First-principles data

formula & symmetry & theory & atomic volume [Å³ per atom] & measured \\
\hline
Tc2Be & I4/mcm & r²SCAN & 12 & - \\
InI$_2$F & I4/m & r2SCAN+rVV10 & 44 & - \\
ZrCl$_4$ & Pca2$_1$ & r2SCAN+rVV10 & 27 & ZrCl4 (P2/c): volume 27.82 Å³/atom (diffraction) \\
ZnGeAsP & I2$_1$2$_1$2$_1$ & r²SCAN & 21 & - \\
PdGeSe & P213 & r²SCAN & 19 & - \\
ScH & P$\bar{3}$m1 & r²SCAN & 13 & - \\
CaCsO4Ta & P4/nmm & r²SCAN & 16 & - \\
Po(SeO$_3$)$_2$ & P$\bar{3}$ & r2SCAN+rVV10 & 16 & - \\
AsP$_7$ & Cm & rev-vdW-DF2 & 20 & - \\
Rb$_2$Li$_2$HfSe$_4$ & C222 & r²SCAN & 30 & - \\
Pd$_5$Al$_3$ & Pbam & r²SCAN & 14 & - \\
CsInAs & P4/nmm & r2SCAN+rVV10 & 34 & - \\